DFT results

PBE gives Sb2AlP2As in P3m1 a volume of 30.5 Å³/atom.

PET-MAD-S 1.6 (machine-learned potential) gives Pd5La in P6/mmm, No. 191 (-1.5% biaxial strain parallel to (0001)) a volume of 18.2 Å³/atom. In experiments on unstrained Pd5La (P6/mmm), the volume is 17.97 Å³/atom (diffraction).

PBEsol predicts that GeSi4C5 in R3m (at 2.5 GPa) has a volume of 10.8 Å³/atom.

LDA predicts that GST124 in R3m, No. 160 has a volume of 29.9 Å³/atom.

PBEsol predicts that Nb3N5 in Cmcm, No. 63 has a volume of 12.6 Å³/atom.

Tersoff (force field) predicts that Ge3Si5 in Pm has a volume of 21.0 Å³/atom.

PBEsol gives Al4Cd in R-3m, No. 166 (+2% uniaxial deformation along [11-20]) a volume of 17.4 Å³/atom.

PBE gives InGaBN3 in P3m1, No. 156 a volume of 11.2 Å³/atom.

PBEsol gives Ca3NCl3 in Pm-3m, No. 221 (under 1 GPa pressure) a volume of 21.2 Å³/atom.

PBE gives InGaP2 in P3m1 (-1.5% biaxial strain in the (10-10) plane) a volume of 23.1 Å³/atom.

PBE gives BiPb in P4/mmm, No. 123 (-1% biaxial strain parallel to (110)) a volume of 32.2 Å³/atom.

PBEsol predicts that SrBaP4O12 in P2/m, No. 10 has a volume of 11.4 Å³/atom.

CHGNet 0.3.0 (machine-learned potential) predicts that FeCo2Pt in P2/m has a volume of 12.3 Å³/atom.

r2SCAN+rVV10 predicts that TaTi5C4 in P3m1, No. 156 has a volume of 12.4 Å³/atom.

PBEsol predicts that hexagonal zinc sulphide (-1.6% biaxial strain parallel to (0001)) has a volume of 18.8 Å³/atom. Measurements on unstrained ZnS (P63mc) find a volume of 19.81 Å³/atom (diffraction).

PBEsol gives Ru5Rh in C2/m (+2.4% biaxial strain in the (001) plane) a volume of 13.9 Å³/atom.

SevenNet-l3i5 (machine-learned potential) predicts that tetragonal InTe in I4/mcm (at 4 GPa) has a volume of 28.8 Å³/atom. Measurements on InTe (Fm-3m) at ambient pressure find a volume of 29.22 Å³/atom (diffraction).

PBEsol predicts that Al2NP in P3m1, No. 156 (+1% biaxial strain parallel to (0001)) has a volume of 15.1 Å³/atom.

TPSS predicts that cubic PbHfO3 in Pm-3m has a volume of 14.1 Å³/atom. In the lab, PbHfO3 (Pbam) shows a volume of 14.10 Å³/atom (100 K, diffraction).

PBE+U gives CrNiCsF6 in Imma, No. 74 a volume of 15.9 Å³/atom.

PET-OMat-S (machine-learned potential) gives SnMo2TiS8 in C2/m, No. 12 a volume of 21.1 Å³/atom.

PBEsol predicts that In4As3P in P-43m, No. 215 has a volume of 27.5 Å³/atom.

rev-vdW-DF2 gives B2NSb in C2/m, No. 12 a volume of 12.9 Å³/atom.

PBEsol predicts that potassium hexachlorostannate(IV) in Fm-3m, No. 225 (under 1 GPa pressure) has a volume of 25.9 Å³/atom. Measurements on K2SnCl6 (Fm-3m) at ambient pressure find a volume of 27.64 Å³/atom (diffraction).

PET-MAD-S 1.6+D3(BJ) (machine-learned potential) predicts that NbInC2 in P63mc, No. 186 (-4.5% biaxial strain parallel to (0001)) has a volume of 14.7 Å³/atom.

PBE gives Al2W3Ti3C4 in P-3m1, No. 164 (-0.75% biaxial strain parallel to (10-10)) a volume of 12.3 Å³/atom.

PBEsol+D3 gives silicon diselenide in P63/mmc, No. 194 a volume of 19.3 Å³/atom. Measurements on SiSe2 (Ibam) find a volume of 28.28 Å³/atom (diffraction).

r2SCAN predicts that Al2AsBi in P3m1, No. 156 has a volume of 27.3 Å³/atom.

MACE-MPA-0 (machine-learned potential) gives Cr2TeO6 in P42/mnm, No. 136 (remark: not the ground state) a volume of 10.8 Å³/atom. In experiments on it, the volume is 10.35 Å³/atom (diffraction).

PBEsol gives LaAgO2 in P-6m2 (-4.5% biaxial strain in the (0001) plane) a volume of 16.6 Å³/atom.

PBE gives tantalum arsenide in I41md, No. 109 (-1% biaxial strain parallel to (001)) a volume of 17.4 Å³/atom.

PBE predicts that ScNaRbCsF6 in P42/mmc, No. 131 has a volume of 17.5 Å³/atom.